DFT results

| crystal | symmetry | system | functional | remark | result | experimental value |
|---|---|---|---|---|---|---|
| Pt-Mn compound PtMn | P4/mmm | +3% [001] uniaxial strain | PBEsol | - | calculated band gap 0.00 eV | unstrained PtMn (P4/mmm): band gap = 0 eV (metallic, no gap) |
| GaInSc4Bi2N8 | Cmmm | - | PBEsol | - | density 7.402 g/cm³; mean distance to the nearest neighbour 2.242 Å; lattice constant a 6.601 Å; lattice constant b 9.209 Å; lattice constant c 6.602 Å; mean distance from the Bi site to its 6 nearest neighbours 2.370 Å | - |
| Cs2AuCuO2 (cesium gold copper oxide) | C2/m | - | PBE | - | volume 30.2 Å³ per atom | - |
| Hf2ZrTiO8 | P2 | +1.6% uniaxial strain along [001] | PBEsol | doubtful | hole mass (harmonic mean over directions) 2.983 m_e | - |